Computed values

We ran r2SCAN+D3(BJ) on H (Cmmm) (+1.5% shear strain between [010] and [100]) (remark: doubtful) and found that its electron effective mass is 0.78 electron masses.
We ran PBE on Mo2Nb2CN3 (P3m1) (on the lattice of Mo2Ru2CN3) and found that its computed band gap is 0.00 eV.
We ran PBE+D3(BJ) on ordered SnS0.2SeTe0.8 (P3m1) and found that its formation energy is -0.25 eV per atom.
When HfCoSi (F-43m) is calculated with PBEsol, the density is 9.431 g/cm³, the mean distance to the nearest neighbour is 2.476 Å, the lattice constant a is 5.718 Å and the mean distance from the Co site to its 8 nearest neighbours is 2.476 Å.
When Sr2TiRuO6 (I4/m) (-1.2% (001) biaxial strain) is calculated with PBE, the lattice constant a is 5.494 Å, the lattice constant c is 7.979 Å, the density is 5.794 g/cm³, the mean distance to the nearest neighbour is 2.091 Å, the shortest distance from O to its first shell of neighbours is 1.942 Å and the longest distance from O to its first shell of neighbours is 2.001 Å.
We ran r²SCAN on Si2As2O (I4/mmm) and found that its density of states within about 0.2 eV of the Fermi level is 0.211 states/eV per atom.
We ran r²SCAN on xanthoconite (Ag3AsS3) and found that its electron effective mass is 0.97 electron masses.
When CaGeSi (R3m) is calculated with PBE, the computed band gap is 0.00 eV.
We ran PET-OMAD-S (machine-learned potential) on HfZr2TaO8 (P-4m2) (-1% biaxial strain in the (100) plane) and found that its volume is 10.7 Å³ per atom.
We ran HSE06@PBE on ordered AlP0.75As0.25 (Pm) (-1.5% (100) biaxial strain) and found that its computed smallest direct gap is 2.110 eV.
When AlAs (F-43m) is measured, the smallest direct gap is 2.95 eV (zincblende, 300 K). We ran MS2 on zinc-blende AlAs and found that its computed smallest direct gap is 2.730 eV.
We ran PBE+D3(BJ) on InB6Sb7 (Fmm2) and found that its density is 5.422 g/cm³, its mean distance to the nearest neighbour is 2.185 Å, its lattice constant a is 7.015 Å, its lattice constant b is 27.39 Å, its lattice constant c is 6.580 Å and its mean distance from the Sb site to its first shell of neighbours is 2.166 Å.
When CeOCl (P4/nmm) is calculated with revTPSS, the largest spin moment on one atom is 0.964 μB.
We ran PBEsol on ordered Sn0.5GeSi1.5N4 (Pm) (+3.6% biaxial (001) strain at constant perpendicular cell length) and found that its mean distance to the nearest neighbour is 1.813 Å, its shortest distance from Si to its first shell of neighbours is 1.773 Å and its longest distance from Si to its first shell of neighbours is 1.862 Å.
We ran GLLB-SC on ordered InCl0.5I0.5 (Amm2) (+1.2% (001) biaxial strain) and found that its hole mass (harmonic mean over directions) is 0.344 m_e.
We ran PBEsol on ordered Ta0.5Nb0.5Co3 (P4/mmm) (ε_[100] = +2%, uniaxial) and found that its density of states within about 0.2 eV of the Fermi level is 1.021 states/eV per atom, its energy relative to the unstrained cell is 4.071 meV/atom and its uniaxial stress, positive in tension is 5.649 GPa.
When ordered Sn0.5Si0.5O2 (P63) (-2% (0001) biaxial strain) is calculated with PBE, the volume is 19.2 Å³ per atom.
We ran PET-OMAD-S (machine-learned potential) on Cd3Zn3S5Se (Cm) and found that its lowest optical phonon at the zone centre (negative if imaginary) is 40.03 cm⁻¹.
We ran Stillinger-Weber (force field) on Cd4Zn2SSe5 (P3m1) and found that its lowest optical phonon at the zone centre (negative if imaginary) is 32.11 cm⁻¹.
We ran PBE on olivine-type BeAl2O4 and found that its hole mass (harmonic mean over directions) is 1.135 m_e.
When GeSi2 (Cm) is calculated with HSEsol, the computed smallest direct gap is 1.063 eV.
We ran PBEsol on a 2D form of Hf2TiSnS8 (+0.5% in-plane uniaxial strain perpendicular to the shortest lattice vector) and found that its energy relative to the unstrained cell is 0.167 meV/atom and its uniaxial stress, positive in tension is 0.345 N/m.
When SrCr2As2 (I4/mmm) is calculated with PBEsol, the magnetic moment is 0.00 μB per atom.
We ran PBE on ScGa2AlO6 (Cm) (at 3 GPa) and found that its volume is 10.4 Å³ per atom.
When a 2D form of ordered ZrAsCl0.5Br0.5 is calculated with PBE (remark: doubtful: it includes the strain energy of another functional's geometry), the formation energy is -1.02 eV per atom.
We ran MACE-MPA-0 (machine-learned potential) on rhombohedral GaLaO3 (R-3c) and found that its formation energy is -2.84 eV per atom.
We ran PBEsol on marcasite-type FeP2 (Pnnm) (+4.5% biaxial strain in the (001) plane, other dimensions held) and found that its mean in-plane stress, positive in tension is 20.23 GPa.
We ran PET-OMat-S (machine-learned potential) on TlInPAs (Pmm2) and found that its bulk modulus is 46 GPa.
When 1T-HfS2 is calculated with LDA, the lowest optical phonon at the zone centre (negative if imaginary) is 155.0 cm⁻¹.
Measurements on Mo2SeS3 (alloy, P63/mmc) find an optical gap of 1.79 eV (1 layer, photoluminescence). When Mo2SeS3 (P3m1) (+1.6% biaxial strain in the (0001) plane) is calculated with HSE06@PBE, the computed band gap is 0.99 eV.
When BaGaGeH (P3m1) is calculated with PBEsol (remark: doubtful: it includes the strain energy of another functional's geometry), the formation energy is -0.55 eV per atom.
We ran PBE on SrPbSn2O6 (I-42m) (ε = +2% along [001], all other strain components zero) and found that its mean distance to the nearest neighbour is 2.210 Å, its shortest distance from O to its first shell of neighbours is 2.087 Å and its longest distance from O to its first shell of neighbours is 2.137 Å.